AuScSe2 in P3m1 (on the lattice of AuGaSe2) was studied in PBEsol, where its average nearest-neighbor distance ⟨d$_{NN}$⟩ equals 2.587 Å and its mean distance d$_{avg}$ of the 4 nearest atoms from the Sc site equals 2.616 Å.

ScYN$_2$ in P3m1, #156 was studied in PET-MAD-S 1.6 (machine-learned potential), where its volume equals 15.4 Å3/atom.

K$_3$Cl$_2$I in P$\bar{6}$m2, #187 (at a pressure of 2 GPa) was studied in GW (G0W0@LDA), where its calculated band gap E$_g$ equals 5.61 eV.

Sc$_3$GaN$_4$ in R$\bar{3}$m, #166 (ε = +2.25% along [11$\bar{2}$0], all other strain components zero) was studied in PET-OMat-S+D3(BJ) (machine-learned potential), where its elastic strain energy equals 6.649 meV per atom and its uniaxial tensile stress (negative in compression) equals 8.582 GPa.

nickelous iodide in C2/m, #12 was studied in rVV10, where its minimum first-shell coordination distance d$_{min}$ of I equals 2.761 Å and its distance from iodine to the furthest atom in its first coordination sphere equals 2.772 Å.

Within PBEsol, GaAlN$_2$ in R3m, #160 is found to have a C33 of 414.3 GPa and a C44 of 95.11 GPa.

cupric tungstate in P$\bar{1}$, #2 was studied in MS2, where its calculated band gap E$_g$ equals 0.93 eV. In the lab, CuWO4 (P-1) shows a band gap of 2.3 eV (triclinic, wolframite-related, 300 K, optical absorption).

Al$_2$Rh in P4/mmm, #123 (+2.25% [100]/[001] shear strain) was studied in PET-OMat-S (machine-learned potential) (remark: without LO-TO splitting), where its highest phonon wavenumber at q = 0 (without LO–TO splitting) equals 365 cm⁻¹.

Within r2SCAN, TiSnS$_3$Se in P3m1, #156 is found to have a DOS within ~0.4 eV of E$_F$ of 0.374 states/eV per atom.

Within LAK, BaIn2Al2 in Imm2 is found to have a DOS within ~0.2 eV of E$_F$ of 0.234 states/eV per atom.

Within LDA, Mn$_3$PtN in P$\bar{4}$m2, #115 (-2.4% biaxial strain parallel to (001)) is found to have a DOS within ~0.4 eV of E$_F$ of 0.967 states/eV per atom and a highest spin moment of any atom of 2.379 Bohr magnetons.

Within PET-OMAD-S+D3(BJ) (machine-learned potential), CdSiNSb in P3m1, #156 is found to have a volume of 20.0 Å3/atom.

Within PET-OMat-S (machine-learned potential), Nb4AsP3 in C2 is found to have a volume of 16.6 Å3/atom.

GaAlPSb in Pmm2 was studied in LDA, where its shear sound speed (polycrystalline) equals 2.997 km s⁻¹ and its Debye temperature Θ$_D$ from the average sound velocity equals 343.8 K.

WMoSi$_4$ in C2/m, #12 (-1% uniaxial strain parallel to [100]) was studied in PET-OMat-S (machine-learned potential), where its volume equals 13.5 Å3/atom.

Within HSE06@PBE, Cd$_3$ZnS$_2$Se$_2$ in Cmm2, #35 is found to have a calculated E$_g$ (direct) of 1.806 eV.

BaTiO3 in Amm2 (+2% uniaxial strain along [010]) was studied in rigid-ion Morse (force field) (remark: doubtful), where its elastic strain energy equals 3.463 meV per atom and its uniaxial tensile stress (negative in compression) equals 4.307 GPa.

PbSiCSn in P3m1, #156 (at a pressure of 1.5 GPa) was studied in rev-vdW-DF2, where its volume change equals -2.620 %.

dipalladium silicide in Pnnm, #58 was studied in r2SCAN, where its volume equals 15.0 Å3/atom. As measured, Pd2Si (P-62m) has a volume of 13.94 Å³/atom (diffraction).

Within MACE-MPA-0 (machine-learned potential), CoCu$_2$Al in P4/mmm, #123 is found to have a softest optical mode frequency at q = 0 (negative if unstable) of 154.5 cm⁻¹.

Ta2O5 in Pmmn (+2.25% biaxial strain in the (001) plane) was studied in PBEsol, where its distance from tantalum to the furthest atom in its first coordination sphere equals 2.245 Å and its ε$_{zz}$ (z normal to the (001) plane) equals -0.274 %.

RuCoNi$_2$Si$_8$ in R3m, #160 was studied in SevenNet-0 (machine-learned potential), where its bulk modulus B$_0$ equals 159 GPa.

Within PBE, YInN2 in P21/m (+3% biaxial strain in the (010) plane, other dimensions held) is found to have a calculated band gap E$_g$ of 0.32 eV.

Within PBE, chalcopyrite NaPN$_2$ in I$\bar{4}$2d, #122 (-2.4% equibiaxial strain in (001), other strain components zero) is found to have an elastic strain energy of 13.67 meV per atom and a mean in-plane stress (negative in compression) of -8.650 GPa.

Ti$_4$PdPt$_3$Ge$_4$ in P$\bar{4}$3m, #215 was studied in LDA, where its effective mass of electrons equals 0.53 mₑ.

cubic zirconium(IV) oxide in Fm$\bar{3}$m, #225 (at a pressure of 4 GPa) was studied in rigid-ion Morse (force field), where its volume equals 10.9 Å3/atom. In the lab, ZrO2 (Fm-3m) at ambient pressure shows a volume of 10.99 Å³/atom (diffraction).

Cd2Si2P3I3 in Cm (at 2 GPa) was studied in rev-vdW-DF2, where its DOS within ~0.2 eV of E$_F$ equals 0.241 states/eV per atom.

rutile titanium(IV) oxide (-1.5% biaxial strain parallel to (100)) was studied in GFN1-xTB (tight binding), where its elastic strain energy equals 3.298 meV per atom and its mean in-plane stress (negative in compression) equals -3.776 GPa.

ZrSn$_3$S$_8$ in R$\bar{3}$m, #166 (+0.8% uniaxial strain parallel to [0001]) was studied in r2SCAN+D3(BJ)-ATM (remark: without LO-TO splitting), where its highest phonon wavenumber at q = 0 (without LO–TO splitting) equals 335 cm⁻¹.

ScGaAl$_2$N$_4$ in Pm, #6 was studied in PBEsol, where its a equals 5.100 Å, its unit-cell parameter b equals 3.222 Å, its cell length c equals 5.631 Å, its crystallographic density D$_x$ equals 4.032 g/cm3, its average nearest-neighbor distance ⟨d$_{NN}$⟩ equals 1.915 Å and its lattice parameter β (conventional cell) equals 90.53 deg.

Within WC, Cd4CI4 in I4/mmm (remark: doubtful) is found to have a DOS within ~0.2 eV of E$_F$ of 0.138 states/eV per atom.

Within PBE0@PBE, Ag$_2$AlBZrO$_6$ in R3m, #160 is found to have a calculated band gap E$_g$ of 3.29 eV.